ordered Hf0.5Ti0.5O2 in I-4m2 | PW91 (remark: doubtful: it includes the strain energy of another functional's geometry) | energy of formation: -3.39 eV/atom; vs experimental value: HfTiO4 (orthorhombic alpha-PbO2 type, disordered, Pbcn): formation enthalpy = -2034 kJ/mol (powder, 298 K, oxide-melt solution calorimetry with tabulated oxide enthalpies)
SeZn | r2SCAN+D3(BJ) | calculated band gap: 1.97 eV; vs experimental value: band gap = 2.67 eV (300 K, direct)
Co2NiSi6 in P-3m1 | MACE-MPA-0 (machine-learned potential) | volume: 13.1 Å³/atom
Al3In3PSb5 in Cm | HSE06 (remark: doubtful: it includes the strain energy of another functional's geometry) | energy of mixing from InAlSb2 and InAlP2 in the R3m structure: 10.97 meV/atom